DFT (r2SCAN) run on HfNi6Sb (P4/mmm) finished: density ρ = 10.77 g/cm^3, mean nearest-neighbor separation = 2.606 Å, lattice constant a = 3.702 Å, unit-cell parameter c = 7.345 Å, average Sb-site bond length (12 nearest neighbors) = 2.609 Å
DFT (PBEsol) run on Li2BaTe2 (P-3m1) finished: heat of formation = -1.31 eV atom⁻¹
MACE-MPA-0 (machine-learned potential) run on Al2CO (No. 115) finished: volume per atom = 11.3 Å^3/atom
hybrid DFT (HSE06) run on SrMg2InSn (I4mm), +3.6% shear strain between [110] and [001] finished: calculated VBM–CBM gap = 0.00 eV
sX-LDA run on BiAlO3 (No. 12) finished: calculated VBM–CBM gap = 3.37 eV
GW (G0W0@r²SCAN) run on AlIn2N3 (No. 119) finished: calculated VBM–CBM gap = 1.42 eV
DFT-LDA run on CaRbCsCl4 (No. 107) finished: harmonic mean of the directional hole effective masses = 2.540 m_0
optB88-vdW run on WAl (I41/amd) finished: D(E) averaged from about 0.4 eV below to about 0.4 eV above EF = 0.327 states/eV per atom
vdW-DF3-opt2 run on ZrAgIn (P63/mmc) finished: D(E) averaged from about 0.2 eV below to about 0.2 eV above EF = 0.742 states/eV per atom
PBEsol+DMFT run on ordered Ti0.5Zr0.5Zn (No. 123) finished: max. long-lived d moment (PM state) = 0.138 μ_B, instantaneous d-shell moment (maximum over sites) = 1.740 μ_B, quasiparticle mass enhancement = 1.136
DFT (r2SCAN) run on SnInNi (No. 139), lattice fixed to that of NiAuSn (remark: without LO-TO splitting) finished: highest phonon wavenumber at q = 0 (without LO–TO splitting) = 225 cm^-1
r²SCAN+D3(BJ) run on Sr2SnI6 (C2/m), +1.5% biaxial strain in the (001) plane finished: distance from iodine to the furthest atom in its first coordination sphere = 3.297 Å, out-of-plane strain ε⊥ for the (001) orientation = -1.162 %
MACE-MPA-0 (machine-learned potential) run on GaVTa (No. 74), +1% (100) biaxial strain finished: volume per atom = 15.5 Å^3/atom
r²SCAN0 run on wurtzite ZnTe, uniaxially strained by -1.5% along [11-20] finished: calculated VBM–CBM gap = 3.18 eV [experiment: ZnTe (P63mc): band gap 2.3 eV (nanostructure, micro-photoluminescence of single nanowires at room temperature)]
PET-OMat-S (machine-learned potential) run on GaPdZr (No. 187) finished: lowest zone-centre optic mode frequency (negative when imaginary) = 90.68 cm^-1
hybrid DFT (HSE06) run on ordered Mg0.4Cd0.6S (No. 166) finished: calculated VBM–CBM gap = 2.05 eV